Simulation summary

crystal	symmetry	system	lab value	method	plasma energy of the free electrons [eV]
MgIr₃Si₇	R-3c	-	-	r2SCAN, from the optical spectrum	2.80
Rh₅Zn₂Ga₃₇	P422	wavelength: 633, thickness: 10	-	r2SCAN, from the optical spectrum	3.29
CaY₂Zn₄Ge₂	P-3m1	-	-	r2SCAN, from the optical spectrum	3.39
SrHgTl₂	P4/mmm	wavelength: 532, thickness: 10	-	PBEsol, from the optical spectrum	7.02
LiCa₂CuSb₄	P-4m2	wavelength: 633, thickness: 10	-	PBEsol, from the optical spectrum	4.80
LiMgIn2	Pmm2	-	-	r2SCAN, from the optical spectrum	7.05
L12 ScIr3	Pm-3m	-	-	r2SCAN, from the optical spectrum	6.47
YFe₂SiC	Cmcm	wavelength: 633, thickness: 10	-	PBEsol, from the optical spectrum	2.75
CaGaGe	P6₃/mmc	-	-	r2SCAN, from the optical spectrum	2.24
TaO2	I41/amd	-	-	r2SCAN, from the optical spectrum	5.32
Nb₂NS₂	P-3m1	-	-	r2SCAN+rVV10, from the optical spectrum	3.82
NbPdSi	Pnma	-	-	r2SCAN+rVV10, from the optical spectrum	2.84
C54 niobium disilicide	-	wavelength: 1550, thickness: 10	NbSi2 (P6222): plasma energy = 2.3 eV (Drude fit to optical constants)	PBEsol, from the optical spectrum	3.88
LiTiPt₂	I4/mmm	-	-	r2SCAN, from the optical spectrum	4.66
NiAs-type IrSn	P6₃/mmc	-	-	r2SCAN, from the optical spectrum	6.45
Nb₆Mo₂C₇	P4₃32	-	-	r2SCAN, from the optical spectrum	3.33